Calculated properties

* AuFe4Hf (F-43m): PBEsol ΔE_f -0.21 eV atom⁻¹
* Au2MgSSe3Sn (Cm): PET-OMat-S (machine-learned potential) mean atomic volume 26.8 Å³ per atom
* Cu2GaPt (P4/mmm): LDA mean atomic volume 12.7 Å³ per atom
* β-O3W (Pbcn), uniaxially strained by -0.5% along [100]: r2SCAN E_strain 1.753 meV/atom, uniaxial stress (+ tensile, − compressive) 1.383 GPa
* Ag2Cl3HgI (P1): PBEsol bulk elastic modulus 15 GPa
* MgScTi (I4mm): HSE06 mean atomic volume 21.2 Å³ per atom
* TeZn: r2SCAN+SOC mean atomic volume 28.6 Å³ per atom; vs experimental value: volume 28.08 Å³/atom (diffraction)
* S2Se3TeZn6 (P3m1): PBEsol ΔE_f -0.64 eV atom⁻¹
* β1-AlCu3, +2% biaxial strain parallel to (111): EAM (force field) lowest zone-center optical phonon frequency (negative if imaginary) 143.6 1/cm
* Ag2PbTe4Zn (I-42m), at 3 GPa: optPBE-vdW calculated energy band gap 0.00 eV
* InZn2Zr3 (P4/mmm): PBEsol mean atomic volume 18.9 Å³ per atom
* AlS4TlZn (I-4): PET-OMAD-S (machine-learned potential) (remark: without LO-TO splitting) ω_max(Γ) 427 1/cm
* BiF6HgNa (P3): r2SCAN calculated smallest valence-to-conduction band gap at the same k-point 4.219 eV
* MgS4SeZn4 (R3m): HSE06 calculated smallest valence-to-conduction band gap at the same k-point 2.931 eV
* InGa3Sb3As (Pmm2), +0.75% uniaxial strain along [100]: r2SCAN E_strain 0.416 meV/atom, uniaxial stress (+ tensile, − compressive) 0.612 GPa
* LaPd2Au (R-3m): PET-OMAD-S (machine-learned potential) bulk elastic modulus 72 GPa
* In2AlP2As (I-4m2), at 1 GPa: HSE06 calculated energy band gap 1.82 eV
* Ti3W5 (P-4m2): EAM (force field) (remark: without LO-TO splitting) ω_max(Γ) 398 1/cm
* Au3Ti (Pm-3m): EAM (force field) Hill-averaged shear modulus G_H 24.72 GPa, VRH-averaged elastic modulus E 70.11 GPa, single-crystal elastic constant C11 158.3 GPa, single-crystal elastic constant C12 134.5 GPa, single-crystal elastic constant C44 40.08 GPa, isotropic Poisson ratio (VRH) 0.418
* Al2As3B (P3m1), +1% biaxial strain parallel to (0001): PBEsol+D3 E_strain 1.977 meV/atom, half-trace of the in-plane stress tensor (compression negative) 1.666 GPa
* SrAgPO4 (Cmcm): Hartree-Fock bulk elastic modulus 74 GPa
* Be4GaIr (F-43m): PBEsol Hill-averaged shear modulus G_H 138.1 GPa, VRH-averaged elastic modulus E 333.5 GPa, single-crystal elastic constant C11 395.0 GPa, single-crystal elastic constant C12 87.35 GPa, single-crystal elastic constant C44 128.6 GPa
* AgCu5La4Pt2 (Fmm2): r2SCAN average distance between Ag and its 3 nearest neighbours 2.643 Å
* Ba2OP2Sr2 (I4/mmm), +2% biaxial strain parallel to (001): PBEsol+D3(BJ) E_strain 8.168 meV/atom, half-trace of the in-plane stress tensor (compression negative) 2.427 GPa